First-principles data

wurtzite InP by HSE06 hybrid DFT => average volume per atom 26 Å³/atom [experimental value: InP (F-43m): volume = 25.03 Å³/atom (diffraction)]
Cs₂Ni₂As₄O₁₁ [P1, No. 1] by r²SCAN+U => magnetic moment 0.0 μB per atom
Cs4PtAu2 [I-42d] by r²SCAN with spin-orbit coupling => ΔE_valley (VBM, r2SCAN) 13 meV
NiTlCsF₆ [F4̄3m, No. 216] by r²SCAN+U => formation energy -2.3 eV per atom
BaCoSiO4 [Pm] by r²SCAN+U => average volume per atom 15 Å³/atom
PdGd [Cmcm, No. 63] by r2SCAN meta-GGA => theoretical density 9.58 g/cm3, energy above the convex hull of competing phases -63 meV/atom, cohesion energy 4.91 eV per atom, Fermi-level density of states 0.66 per eV per atom
vacancy-ordered double perovskite Rb₂TeI₆ [P4/mnc, No. 128] by HSE06 hybrid DFT => calculated min. direct gap 2.32 eV
PtPdNiGe [Fmmm, No. 69] by r2SCAN meta-GGA => magnetic moment 0.0 μB per atom
Ac2NiVO6 [C2/m] by r2SCAN meta-GGA => theoretical density 8.88 g/cm3, cohesion energy 6.33 eV per atom
Ni₄CrV [Pmmm, No. 47] by r2SCAN meta-GGA => shear modulus μ 99 GPa, Young modulus 255 GPa
Fe₂CaO₄ [Pnma, No. 62] by r2SCAN meta-GGA => magnetic moment 0.0 μB per atom
Zr₅Ge₃C [P6₃/mcm, No. 193] by r2SCAN meta-GGA => theoretical density 7.11 g/cm3, energy above the convex hull of competing phases -13 meV/atom, cohesion energy 6.26 eV per atom, Fermi-level density of states 0.58 per eV per atom